Simulation summary

Compound, Space group, Theory, Volume [Å³/atom], lab value
Fe₁₄MnCo, "I4/mmm, no. 139", PBEsol, 11, -
β-tridymite silicon(IV) oxide, -, r2SCAN, 17, volume 15.23 Å³/atom (diffraction)